First-principles data

Formula, Symmetry, Case, Functional, Remark, Result, lab value
KMoS2, P-1, -, HSE03, -, calculated Eg 1.29 eV, -
SnSeTe, -, "2D sheet, same cell size and shape as MoSeTe", GGA-PBEsol, doubtful, WF 5.48 eV, -
ordered Sn0.5Si0.5O2, P2_1, +3% biaxial strain parallel to (001), MACE-MPA-0+D3(BJ) (machine-learned potential), -, strain energy 3.824 meV atom⁻¹; direction-averaged in-plane stress σip (positive for tension) 1.190 GPa, -
ordered Na0.5Li0.5Br, P4/mmm, same cell size and shape as NaLiCl2, PET-MAD-S 1.6 (machine-learned potential), without LO-TO splitting, ω_max(Γ) 267 1/cm, -
Ruddlesden-Popper Sr2TiO4, -, "under biaxial strain of +1.5% in the (100) plane, other dimensions fixed", PET-MAD-S 1.6+D3(BJ) (machine-learned potential), -, lowest zone-center optical phonon frequency (negative if imaginary) 84.13 1/cm, -
PbMn3V4O12, Im-3, same cell size and shape as CaMn3V4O12, GGA-PBE, -, "near-Fermi-level density of states (DOS, window half-width ≈ 0.4 eV) 0.421 states/eV per atom; degree of spin polarisation around EF 78.54 %; largest on-site spin moment 3.910 μ_B", -
SiC, F-43m, same cell size and shape as GeC, MACE-MPA-0 (machine-learned potential), -, Voigt–Reuss–Hill shear modulus 129.8 GPa; isotropic Young's modulus in the Voigt–Reuss–Hill (VRH) scheme 270.8 GPa; single-crystal elastic constant C11 224.9 GPa; single-crystal elastic constant C12 35.85 GPa; single-crystal elastic constant C44 160.4 GPa; ν_VRH 0.043, "unstrained SiC (3C (β), F-43m): Poisson's ratio 0.14; unstrained SiC (cubic, F-43m): C11 390 GPa; unstrained SiC (zinc blende (3C, beta), F-43m): C12 142 GPa (quoted earlier experiment), C44 256 GPa (quoted earlier experiment); unstrained SiC (β, F-43m): Young's modulus 420 GPa; unstrained SiC (β, ZnS type, F-43m): shear modulus 168 GPa"
Ba3B2As4, P2_12_12_1, under 6 GPa, LDA, -, calculated Eg 0.40 eV, -
ZrTiO4, Cmmm, "+2.25% uniaxial strain along [010], other dimensions held", rigid-ion Morse (force field), -, strain energy 9.264 meV atom⁻¹; uniaxial stress (tension positive) 10.99 GPa, -
B2 W0.5Mo0.5, -, -, GGA-PBEsol, -, volume per atom 15.5 Å³ per atom, -
rock-salt NaBr, Fm-3m, +2.4% biaxial strain in the (001) plane, GGA-PBE, -, volume per atom 28.3 Å³ per atom, "unstrained NaBr (Fm-3m): volume 26.65 Å³/atom (305 K, diffraction)"
Ti2VSnSe8, P-3m1, -2.4% biaxial strain parallel to (0001), LDA, -, net spin moment 0.07 μ_B/atom, -
ScInN2, R-3m, -, MACE-MPA-0 (machine-learned potential), -, single-crystal elastic constant C44 83.41 GPa, -
MgPb, Pmma, -1.5% biaxial strain parallel to (001), GGA-PBEsol, -, ⟨vF⟩ 11.43 10⁵ m/s; strain energy 3.406 meV atom⁻¹; direction-averaged in-plane stress σip (positive for tension) -1.401 GPa, -
CsGa7, R-3m, +2% uniaxial strain along [0001], r²SCAN, -, "near-Fermi-level density of states (DOS, window half-width ≈ 0.4 eV) 0.195 states/eV per atom; strain energy 1.975 meV atom⁻¹; uniaxial stress (tension positive) 1.594 GPa", -
CoNiSi4, C2/m, uniaxially strained by -1.5% along [001], revPBE, -, "near-Fermi-level density of states (DOS, window half-width ≈ 0.4 eV) 0.197 states/eV per atom", -